Computed values

Ba3MgTa2O9 (P-3m1) was studied in evGW0, where its theoretical electronic band gap equals 5.69 eV.
The (1 1 1) face of L12 Fe₃Al was studied in DFT (r2SCAN), where its surface energy per unit area equals 2.20 J/m².
Within DFT (r2SCAN), Pd₂Au₅Zn (P4mm) is found to have an E_f of -0.17 eV per atom.
Within PBE0, reidite (ZrSiO4) (I41/a) is found to have an E_f of -3.22 eV per atom. As measured, ZrSiO4 (I41/amd) has a formation enthalpy of -2024 kJ/mol, or -3.496 eV/atom (298 K, NIST-JANAF thermochemical tables).
Within r²SCAN+U, scaled to measurement, zinkosite (ZnSO₄) is found to have a r²SCAN+U emission energy Eem of Mn²⁺ of 1.81 eV.
Sn4SeS3 (Pm) was studied in r²SCAN+rVV10, where its E_f equals -0.51 eV per atom.
Within hybrid DFT (HSE06), LiGe₃SbTe₅ (R3m) is found to have a theoretical direct gap Eg^dir of 1.08 eV and a theoretical Eg (with SOC) of 0.65 eV.
Within DFT (r2SCAN), rhombohedral HoOF is found to have an ε_elec from r2SCAN of 3.24.
The (1 0 0) face of thiospinel NiRh₂S₄ was studied in the study of adsorption in BEEF-vdW (on RPBE's structures), where its BEEF-vdW ensemble uncertainty in the H adsorption energy equals 0.09 eV, its BEEF-vdW ensemble uncertainty in the S adsorption energy equals 0.22 eV and its BEEF-vdW error estimate for the adsorption energy of hydrogen relative to that of sulfur equals 0.24 eV.
The (0 0 1) face of LaZn₄ (I4/mmm) was studied in r²SCAN+rVV10, where its surface energy per unit area equals 1.37 J/m².
Within DFT (LDA), 211 MAX phase Zr₂AlC is found to have a bulk modulus of 138 GPa.
K₂TiO₃ (Pnma) was studied in r²SCAN+rVV10, where its average volume per atom equals 17.9 Å3/atom.
Within DFT (r2SCAN), Fe₄Ir (R-3m) is found to have an average volume per atom of 12.5 Å3/atom.
Within r²SCAN+U, Ra₂V₃O₉ (Cc) is found to have an average volume per atom of 15.1 Å3/atom.
Within DFT (r2SCAN), Ba2MoN3 (Cmce) is found to have a magnetic moment of 0.00 μB/atom.
Within DFT (r2SCAN), a neutral vacant oxygen site (Va_O) in AcGaO₃ (Pm-3m) (oxygen chemical potential at its upper limit) is found to have a formation energy of 5.64 eV.
Within DFT (r2SCAN), filled skutterudite CeRu₄Sb₁₂ is found to have an E_f of -0.40 eV per atom.
Within r²SCAN+rVV10, Sc₄Sb₃Te (P6₃/mmc) is found to have a crystal density of 5.54 g/cm3, an energy above the lowest-energy combination of other phases of 1 meV atom⁻¹, a cohesive energy per atom of 4.68 eV per atom and an electronic density of states at the Fermi level N(EF) of 0.33 per eV per atom.
Zr₁₁Co₄Al₉ (Cmmm) was studied in DFT (r2SCAN), where its crystal density equals 5.69 g/cm3, its energy above the lowest-energy combination of other phases equals 30 meV atom⁻¹, its cohesive energy per atom equals 5.23 eV per atom and its electronic density of states at the Fermi level N(EF) equals 0.47 per eV per atom.
Na₄NpO₅ (I4/m) was studied in r²SCAN+U, where its max. atomic moment equals 1.02 Bohr magnetons, its μ0M equals 0.00 T and its energy advantage of parallel spin alignment over the best alternative arrangement equals -3 meV per magnetic atom.
Within r²SCAN+U, scaled to measurement, MgF₂ (Pa-3) is found to have a r²SCAN+U emission energy Eem of Mn²⁺ of 2.11 eV.
A neutral vacant oxygen site (Va_O) in orthopyroxene-type CoSiO₃ (oxygen chemical potential at its upper limit) was studied in DFT (r2SCAN), where its formation energy equals 5.13 eV.
Interstitial B in La2Ir2Si (C2/c) was studied in DFT (r2SCAN), where its interstitial boron binding energy equals 0.18 eV, its ΔV_rel(B_i) equals 22.7 Å3 and its total magnetic moment of the cell with one extra B atom relative to the pristine cell equals 0.00 Bohr magnetons.
LiCo₂S₄ (Fd-3m) was studied in DFT (r2SCAN), where its G-modulus equals 9 GPa and its Young modulus equals 27 GPa.
Within DFT (r2SCAN), the (201) surface of Sr8Ga7 (P213) is found to have a workfunction of 2.58 eV.
The (1 2 1) face of Sr₂NiNbO₆ (I4/m) was studied in DFT (r2SCAN), where its ionisation energy equals 5.23 eV.
K2MnO4 (Pnma) was studied in r²SCAN+U, where its G-modulus equals 14 GPa and its Young modulus equals 36 GPa.
Within DFT (r2SCAN), RhIr2 (Immm) is found to have a √⟨v_F²⟩ of 6.46 10⁵ m/s, a plasma frequency along the a axis of 9.12 eV, a b-axis plasma frequency of 7.98 eV and a plasma frequency ωp along c of 8.49 eV.
Zr2BN (I41/amd) was studied in DFT (r2SCAN), where its crystal density equals 6.48 g/cm3, its energy above the lowest-energy combination of other phases equals 83 meV atom⁻¹, its cohesive energy per atom equals 6.92 eV per atom and its electronic density of states at the Fermi level N(EF) equals 0.24 per eV per atom.
Within band alignment (HSE06, as a correction to r²SCAN+U+rVV10), the (11-20) surface of La2MgNiO6 (R-3) is found to have a HSE06 conduction band offset relative to InP for the most stable surface of -0.50 eV and a HSE06 hole injection barrier from InP at the lowest-energy surface of 1.78 eV.
AgScSe₂ (P-3m1) was studied in a search for surface states (r²SCAN), where its theoretical in-gap extent of unoccupied surface states below the bulk CBM equals 0.00 eV, its theoretical intrusion of filled surface bands into the bulk gap equals 0.00 eV and its theoretical part of the energy gap Eg taken up by surface states equals 0.00 eV.
BaPt (P63/mmc) was studied in r²SCAN+rVV10, where its average volume per atom equals 29.9 Å3/atom. When it is measured, the volume is 30.01 Å³/atom (293 K, diffraction).